Calculated properties

At the GAM level, Ag2AuCu5 (Cmmm) shows a mean atomic volume of 15.1 Å3/atom.
At the HSE level, a (101)-oriented La3N6Ta2 surface (I4/mmm) (thickness t = 7.9 Å) (remark: doubtful: it includes the strain energy of another functional's geometry) shows an E_surf of 1.26 J m⁻².
According to GGA-PBEsol, a neutral rhodium antisite on the germanium site (RhGe) (site 4 of 4) in Ge4IrRh3 (Pm) (supercell of 32 atoms) has an average DOS within approximately ±0.4 eV of the Fermi level of 0.530 states/eV per atom.
At the PET-MAD-S 1.6 (machine-learned potential) level, a neutral tellurium monovacancy (VTe) in a sheet of SeTeZr (vs. pure elements, 48 atoms/cell) shows a defect formation energy of 1.51 eV.
At the r²SCAN level, Ga3Sb3Zr10 (P-62m) shows a cell parameter a of 8.319 Å and a c lattice constant of 5.706 Å.
At the HSE level, cobalt at the nickel position (CoNi) (next to 3 B and 10 Ni) in BNi3 (P1) (1 out of 24) (remark: doubtful: it includes the strain energy of another functional's geometry) shows a substitutional energy of -1.70 eV.
At the HSE level, Ca2Pd3Sb (P63/mmc) shows a calculated band-gap energy of 0.00 eV.
At the HSE level, InPdU (P31m) shows an average DOS within approximately ±0.4 eV of the Fermi level of 0.470 states/eV per atom, a degree of spin polarisation around EF of 11.95 % and a maximum site-projected spin moment of 2.062 Bohr magnetons. Measurements on InPdU (P-62m) find an ordered moment of 1.5 μB (for U).
According to GGA-PBEsol, Co8C3N (C2/m) has a heat of formation of -0.02 eV/atom.
According to r²SCAN, a neutral cadmium antisite on the tellurium site (CdTe) (next to 6 Pb) in CdPb5Se3Te3 (P1) (vs. pure elements, 24 atoms/cell) has a defect formation energy of 2.45 eV.
According to r²SCAN, Sn substituting for Ir in La5Ir2O12 (C2/m) (1 in 4) has a substitutional energy of -2.71 eV.
At the DD-RSH-CAM level, Cd8S5SeTe2 (Pmm2) shows a calculated largest gap near EF of 1.712 eV and a calculated E_LUMO − E_HOMO of 1.712 eV.